When monoclinic CaSi2O5 is calculated with DFT-PBEsol, the calculated lowest direct bandgap is 5.098 eV.
When trigonal ScAl6GaP8 (P3m1) is calculated with DFT-HSE06, the calculated lowest direct bandgap is 2.744 eV and the hole eff. mass (directional harmonic avg.) is 0.439 mₑ.
We ran DFT-r2SCAN on monoclinic Li7Mg5Ni4Ag2 (Cm) (+1% equibiaxial strain in (001), other strain components zero) and found that its N(E) within ~0.4 eV of EF is 0.401 states/eV per atom, its energy relative to the unstrained structure is 1.135 meV atom⁻¹ and its average in-plane stress (tensile positive) is 1.169 GPa.
We ran DFT-PBEsol on cubic WO3 and found that its cell volume per atom is 14 A^3/atom. Measurements on WO3 (P21/c) find a volume of 13.22 Å³/atom (diffraction).
When cubic HfTa (Pm-3m) (-1.5% (001) biaxial strain) is calculated with DFT (LDA), the N(E) within ~0.2 eV of EF is 1.713 states/eV per atom, the Fermi-surface average of vF is 4.618 10⁵ m/s and the average in-plane stress (tensile positive) is -1.683 GPa.
When trigonal TaSi2C3 (P3m1) (at 6 GPa) is calculated with DFT-r2SCAN, the cell volume per atom is 11 A^3/atom.
We ran DFT-r2SCAN on BaPd2S4 (P21/m) and found that its cell volume per atom is 22 A^3/atom.
When cubic NaBa2O6At (Fm-3m) is calculated with DFT-HSE06, the cell volume per atom is 15 A^3/atom.
We ran HSEsol on tetragonal Ta4Ru2NiPdSn4 (I-4) (remark: doubtful) and found that its hole eff. mass (directional harmonic avg.) is 0.550 mₑ.
When monoclinic Cu4Zn2SiGeSe6Te2 (Pm) ([010]–[100] shear strain: +5.4%) is calculated with DFT-r2SCAN, the calculated lowest direct bandgap is 0.167 eV.
We ran rigid-ion Morse (force field) on BaSrZr2O6 (R3m) (remark: doubtful) and found that its cell volume per atom is 15 A^3/atom.
We ran DFT-PBEsol on cubic SiC2N4 (Pn-3m) (+3% equibiaxial strain in (001), other strain components zero) and found that its energy relative to the unstrained structure is 22.54 meV atom⁻¹ and its average in-plane stress (tensile positive) is 5.843 GPa.